Simulation summary

| formula | symmetry | system | experiment | method | remark | conduction band minimum below the vacuum level [eV] |
|---|---|---|---|---|---|---|
| hexagonal tungsten(VI) oxide | P6/mmm, No. 191 | (11-20) surface, 8.6-Å-thick slab | WO3 (P21/c): electron affinity 6.4 eV | BLYP | - | 6.03 |
| MgZn2S3 | P3m1, No. 156 | (11-20) surface, 3.9-Å-thick slab | - | hybrid DFT (HSE06) | - | 2.81 |
| CuPt-ordered InGaAs2 | - | (11-20) surface, 4.2-Å-thick slab | - | DFT (PBE) | - | 3.34 |
| aluminium niobate | Cmmm, No. 65 | (010) surface, 13.2-Å-thick slab | - | DFT (PBE) | - | 5.37 |
| BiInSe2Te | R3m, No. 160 | 2D sheet, 3 monolayers | - | HSE06@PBE | doubtful | 4.67 |
| ScGeBiTe4 | - | 2D sheet | - | HSE03 | doubtful | 4.88 |
| InGaAl3As5 | R3m | (11-20) surface, 8.2 Å film | - | hybrid DFT (HSE06) | - | 3.85 |
| 2H-WSSe | P63mc | sheet, 2 layers | - | AM05 | doubtful | 4.61 |
| aluminum arsenide | - | (110) surface, 10.1-Å-thick slab | AlAs (zincblende, F-43m): electron affinity 3.5 eV (298 K) | LAK | - | 4.27 |
| NaCl-type sodium bromide | - | (110) surface, 6.3-Å-thick slab | NaBr (Fm-3m): electron affinity 0.4 eV (experimental parameter quoted from the review by Poole et al.) | DFT-LDA | - | 2.57 |
| MgZnO2 | R-3m | (11-20) surface, 9.0 Å film | - | PBE0@PBE | - | 3.06 |
| GaAl2Sb3 | Imm2, No. 44 | (010) surface, 19.6-Å-thick slab | - | HSE06@PBE | - | 3.83 |
| Sb2Se2Te | - | 2D sheet | - | HSE03 | - | 4.63 |
| Li2SnN2 | P-3m1, No. 164 | (10-11) surface, 5.1-Å-thick slab | - | DFT (PBE) | - | 2.70 |
| θ-aluminum oxide | C2/m, No. 12 | (001) surface, 10.9-Å-thick slab | Al2O3 (phase not stated): electron affinity 1.92 eV | DFT-LDA | - | 3.99 |
| bct carbon | I4/mmm, No. 139 | (101) surface, H-terminated 10.8 Å slab | - | hybrid DFT (HSE06) | - | 0.90 |
| CuGaSSe | Cc | (010) surface, 7.8 Å film | - | DFT-LDA | - | 4.30 |
| AlGaSeS | - | sheet | - | DFT (PBEsol) | doubtful | 3.98 |
| MgSnCTe | - | thin film exposing the (11-20) face, ~8 Å thick, indexed on the ordered crystal's axes | - | DFT (PBE) | - | 4.34 |
| InGa2Se3 | - | 2D sheet | - | DFT (PBEsol) | - | 3.84 |
| WSeTe | P-3m1 | sheet, 1 layer | - | PBE+rVV10L | doubtful | 3.86 |
| Hf3ZrSe8 | C2/m, No. 12 | 2D sheet, thickness 1 layer | - | r²SCAN+rVV10 | - | 5.02 |
| CdHgS2 | - | (11-20) film, about 8 Å thick ({110} on the underlying cubic axes), with Te for the outermost S | - | LAK | - | 3.95 |
| Pb2SSe | R-3m, No. 166 | (11-20) surface, 4.2-Å-thick slab | - | DFT (PBE) | - | 2.93 |
| calcium iodide | Pnnm, No. 58 | (001) surface, 11.4-Å-thick slab | - | HSE06@PBE | - | 1.96 |
| CdZn2SSe2 | P3m1 | (11-20) surface, 8.1 Å film | - | DFT (PBEsol) | - | 4.02 |
| KLaTi2O6 | I-42m | (100) surface, 5.5 Å film | - | DFT (PBEsol) | - | 1.98 |
| trigonal tellurium | P3121, No. 152 | (0001) surface, 6.0-Å-thick slab | Te (P3121): electron affinity 4.6 eV | DFT-LDA | - | 4.98 |
| MgSc2GeO6 | P21/c, No. 14 | (010) surface, 8.0-Å-thick slab | - | hybrid DFT (HSE06) | - | 2.81 |
| Cd2SSe | P3m1, No. 156 | (11-20) surface, 4.3-Å-thick slab | - | DFT (PBE) | - | 3.80 |
| MoW3S8 | - | sheet | - | optB86b-vdW | - | 4.18 |
| GeBi2Te4 | R-3m, No. 166 | 2D sheet, 2 monolayers | - | r²SCAN+rVV10 | - | 4.17 |